crystal; symmetry; case; theory; remark; result; experiment
CaCu5-type LaNi5; P6/mmm; -; optB88-vdW; -; volume 14 Å³ per atom; volume = 14.42 Å³/atom (diffraction)
Ag8SnSe6; Pmn21, no. 31; based on the r2SCAN crystal structure; PBEsol-1/2; it relaxed far from the starting structure; calculated bandgap energy 1.0 eV; optical gap = 0.83 eV (β', 295 K, absorption edge)
hexagonal FeGe; -; -; r2SCAN+D3; in its own antiferromagnetic order; magnetization M 0.0 μB/atom; FeGe (cubic B20, P213): saturation moment per atom = 0.5 μB
LuNiC2; Amm2, no. 38; -; AM05; -; "unit-cell edge length a 3.421 Å; unit-cell parameter b 4.456 Å; unit-cell parameter c 5.877 Å"; a = 3.447, b = 4.473, c = 5.979 Å (orthorhombic CeNiC2-type, Amm2 setting, powder XRD, on the paper's own axes)
face-centered cubic Sr; -; -; r2SCAN+D4; -; volume 57 Å³ per atom; volume = 56.32 Å³/atom (diffraction)
monoclinic Ag2Te; -; -; revPBE+D3; -; volume 22 Å³ per atom; volume = 22.58 Å³/atom (295 K, diffraction)
Cu3CdTi4O12; Im-3, no. 204; -; RPBE; of the electrons alone, at long wavelengths; "index of refraction (n) 3.23; linear birefringence 0.000"; -
rock-salt MnO; -; DFT+U geometry obtained with the r2SCAN functional; B3LYP; -; calculated bandgap energy 3.3 eV; band gap = 3.7 eV
MnV2O4; Fd-3m; -; LDA; -; bulk modulus B_0 212 GPa; -
Co2FeGa; Fm-3m, no. 225; -; r2SCAN0; -; "local spin moment on Co 1.98 μB; local spin moment on Fe 3.45 μB"; -
zinc-blende AlP; -; based on the r2SCAN crystal structure; PBEsol; on the structure from r²SCAN, of the electrons alone, at long wavelengths; "index of refraction (n) 2.88; linear birefringence 0.000"; refractive index = 2.99 (zinc-blende, at 500 nm)
skutterudite CoAs3; -; -; PBE; -; formation enthalpy -0.3 eV per atom; -